First-principles data

In4GaP2As3 (P1), Sn substituting for P (next to 1 Ga and 3 In), 1 in 6 by BLYP (remark: doubtful: it includes the strain energy of another functional's geometry) → substitution energy E_sub 1.43 eV
YScIr intermetallic (Pnma, #62), (001) surface, 12.8-Å-thick slab by r2SCAN → average nearest-neighbor distance 2.698 Å, slab thickness between the outermost nuclei 11.74 Å, shortest interatomic distance 2.610 Å
TaV2W2Si10 (I4/mmm), Mo substituting for W, 25% Mo by rMS-RPBEl → density of states N(E) averaged over approximately E_F ± 0.4 eV 0.285 states/eV per atom
Ca3Pd4Sn2 intermetallic (C2/m, #12), (010) surface, 4.5-Å-thick slab by HSE06 (remark: doubtful: it includes the strain energy of another functional's geometry) → surface energy σ 0.91 J/m²
D022 VAl3 (I4/mmm), As substituting for V, 1 in 9 by HSE06 → density of states N(E) averaged over approximately E_F ± 0.4 eV 0.206 states/eV per atom
Ag2RuBr6 (silver ruthenium bromide) (R-3, #148) by BEEF-vdW → heat of formation -0.49 eV/atom
Sr2In3Bi2 intermetallic (C2/m, #12), (110) surface, 9.5-Å-thick slab by HSE12+SOC (remark: doubtful: it includes the strain energy of another functional's geometry) → surface energy σ 0.32 J/m²
CaCuSb (P63/mmc), (11-20) surface, 4.4 Å film by HSE06 → calculated energy gap 1.62 eV
PbO (lead(II) oxide) (P63mc, #186), 2D form, 1-layer by TASK → calculated min. direct gap 3.861 eV; vs expt.: bulk PbO (P4/nmm): smallest direct gap = 2.84 eV (300 K, optical absorption)
Rb2CdFCl3(100) slab (Immm, #71), 11.1-Å-thick slab by HSE06 → calculated min. direct gap 5.033 eV
Mg4CuIn (C2/c), (100) surface, 7.6 Å film by r2SCAN → density of states N(E) averaged over approximately E_F ± 0.2 eV 0.507 states/eV per atom
Ti2Pt3 intermetallic (Cmcm, #63), (010) surface, 9.5-Å-thick slab by EAM (force field) → surface energy σ 1.84 J/m²
Na2CrMoO4 (P2/m), W substituting for Mo, 1 in 4 by r2SCAN (remark: doubtful: two programs disagree under PBEsol) → density of states N(E) averaged over approximately E_F ± 0.4 eV 0.003 states/eV per atom, net spin magnetization integrated over the cell 12 Bohr magnetons
Gd3SbO7 (Cmcm, #63), N at the O position (NO) (site 1 of 4), 1 out of 28 by r2SCAN → net spin magnetization integrated over the cell 85 Bohr magnetons, largest on-site spin moment 6.933 Bohr magnetons
In2SnTeO8(010) slab (Cmmm, #65), 7.0-Å-thick slab by HSE06 → valence band maximum below the vacuum level 8.76 eV
Al5P4Sb (Cm, #8), neutral P self-interstitial (P(i)), relative to the pure elements, supercell of 30 atoms by rev-vdW-DF2 (remark: doubtful: it includes the strain energy of another functional's geometry) → formation energy E_f 2.52 eV
In3Al2N4As (R3m) by PBEsol → mean atomic volume 15.6 Å3/atom
Zn4P2BrCl (I-4, #82) by r2SCAN → B_0 49 GPa
zinc-blende gallium nitride, Cd at the Ga position (CdGa), 1 out of 16 by r2SCAN+rVV10 → substitution energy E_sub 3.96 eV
Mo2VReS8 (Cm), N substituting for S (site 6 of 8), 1 in 16 by r2SCAN+rVV10 → substitution energy E_sub 0.90 eV
VPd12Ag3 intermetallic (P4/mmm, #123), neutral vanadium on the Ag site (site 1 of 2), 32-atom supercell by PBEsol → density of states N(E) averaged over approximately E_F ± 0.4 eV 1.039 states/eV per atom, spin polarization near the Fermi level 2.70 %, largest on-site spin moment 0.550 Bohr magnetons
LaIr2In2 intermetallic (I4/mmm, #139), (100) surface, 8.6-Å-thick slab by r2SCAN+SOC (remark: doubtful: it includes the strain energy of another functional's geometry) → surface energy σ 1.14 J/m²
PtAuAgZn (P4mm) by r2SCAN+SOC → density of states N(E) averaged over approximately E_F ± 0.2 eV 0.260 states/eV per atom, mean Fermi velocity ⟨v_F⟩ 10.18 10⁵ m/s
LaYZn2In2 intermetallic (P-3m1, #164) by r2SCAN → heat of formation -0.58 eV/atom
Sc2TaNbO8 (P2), neutral Nb interstitial, 24-atom cell, from the pure elements by MACE-MPA-0 (machine-learned potential) → formation energy E_f 3.02 eV
Ba2TiSnO6 (barium titanium tin oxide) (Fm-3m, #225) by SCAN → calculated largest eigenvalue gap in the neighborhood of the Fermi level 3.414 eV, calculated E_gap (HOMO-LUMO) 3.414 eV
SnGe2Si3C2 (Pm, #6) by LDA (remark: doubtful: it includes the strain energy of another functional's geometry) → heat of formation 0.62 eV/atom
PdAuAgIn intermetallic (I-4m2, #119), (100) surface, 10.4-Å-thick slab by r2SCAN+SOC → workfunction 4.41 eV
Rb2UO4 (rubidium uranate) (I4/mmm, #139), (100) surface, 6.5-Å-thick slab by PBEsol → valence band maximum below the vacuum level 3.00 eV
V4AuAlC2 (vanadium gold aluminum carbide) (P-6m2, #187), neutral Au on the Al site (Au(Al)), 32-atom supercell by LDA → density of states N(E) averaged over approximately E_F ± 0.4 eV 0.573 states/eV per atom
rock-salt americium phosphide by PBEsol → heat of formation -1.29 eV/atom
WPd2Pt6 (Immm) by mBEEF (remark: doubtful: it includes the strain energy of another functional's geometry) → heat of formation -0.20 eV/atom